Compound  Space group  Functional  V$_0$ (MLIP-relaxed structure) [Å3/atom]  MLIP formation energy (MLIP-relaxed structures) [eV atom⁻¹]  MLIP energy above competing phases (MLIP-relaxed structures) [meV/atom]  experiment
LaAl  Cmcm  the learned potential PET-MAD, at its own relaxed structure and not DFT's  26.47  -0.455  -14  -
PdSe  P4$_2$/mmc, no. 131  the learned potential PET-MAD, at its own relaxed structure and not DFT's  21.72  -0.367  21  PdSe (P42/mbc): volume 19.50 Å³/atom (153 K, diffraction)
Bi$_2$S$_2$O$_9$  C2, no. 5  the learned potential PET-MAD, at its own relaxed structure and not DFT's  15.84  -1.446  38  Bi2S2O9 (P-1): volume 13.49 Å³/atom (diffraction)
Ca$_2$La$_2$O$_5$  P-3, no. 147  the learned potential PET-MAD, at its own relaxed structure and not DFT's  15.59  -3.430  50  -
Sr3WN4  P2/c  the learned potential PET-MAD, at its own relaxed structure and not DFT's  17.65  -0.988  203  -
SrInAlO$_4$  P2$_1$/c, no. 14  the learned potential PET-OMATPES, at its own relaxed structure and not DFT's  14.97  -2.625  151  -
Zr$_2$AuIn$_2$  Immm, no. 71  the learned potential PET-MAD, at its own relaxed structure and not DFT's  21.60  -0.300  208  -
Nb$_2$InSn$_2$  Cmce, no. 64  the learned potential PET-MAD, at its own relaxed structure and not DFT's  20.78  0.050  204  -
La2TeO6  P212121  the learned potential PET-MAD, at its own relaxed structure and not DFT's  15.31  -2.698  28  -
Ta$_5$Si$_6$  P4/mbm, no. 127  the learned potential PET-MAD, at its own relaxed structure and not DFT's  14.98  -0.360  186  -
Ir$_2$B  Pmmn, no. 59  the learned potential PET-MAD, at its own relaxed structure and not DFT's  12.01  -0.089  148  -
Cu2SnO5  P1  the learned potential PET-OMATPES, at its own relaxed structure and not DFT's  11.74  -1.000  83  -
AuSe$_2$  C2/m, no. 12  the learned potential PET-MAD, at its own relaxed structure and not DFT's  26.99  0.016  98  -
TaO  R-3m, no. 166  the learned potential PET-MAD, at its own relaxed structure and not DFT's  14.11  -2.039  134  TaO (Fm-3m): volume 10.50 Å³/atom (diffraction)
Y$_3$Hf$_3$N$_7$  Cmcm, no. 63  the learned potential PET-MAD, at its own relaxed structure and not DFT's  13.19  -1.943  -10  -
Zn$_2$Al$_2$O$_5$  P3, no. 143  the learned potential PET-MAD, at its own relaxed structure and not DFT's  10.35  -2.537  91  -
La$_3$TiO$_6$  Ia-3, no. 206  the learned potential PET-MAD, at its own relaxed structure and not DFT's  15.84  -3.428  175  -
SrZnSb$_3$  C2/m, no. 12  the learned potential PET-MAD, at its own relaxed structure and not DFT's  34.19  -0.447  110  -
Sc$_4$In$_4$O$_7$  R-3m, no. 166  the learned potential PET-MAD, at its own relaxed structure and not DFT's  15.91  -2.627  164  -
Pt$_2$TaTe$_2$  P2$_1$/m, no. 11  the learned potential PET-MAD, at its own relaxed structure and not DFT's  25.20  -0.441  145  -
InTa$_3$N$_6$  C2/m, no. 12  the learned potential PET-MAD, at its own relaxed structure and not DFT's  13.18  -0.794  241  -
SrNiC$_2$  Amm2, no. 38  the learned potential PET-OMATPES, at its own relaxed structure and not DFT's  13.98  -0.177  -38  -
V$_{11}$Pt$_4$Al$_4$  R-3m, no. 166  the learned potential PET-OMATPES, at its own relaxed structure and not DFT's  14.12  -0.501  70  -
Al2Se3  P21/m  the learned potential PET-MAD, at its own relaxed structure and not DFT's  23.44  -0.991  24  Al2Se3 (Cc): volume 24.63 Å³/atom (diffraction); Al2Se3 (phase not stated): formation enthalpy -129 kcal/mol, or -1.119 eV/atom (298 K)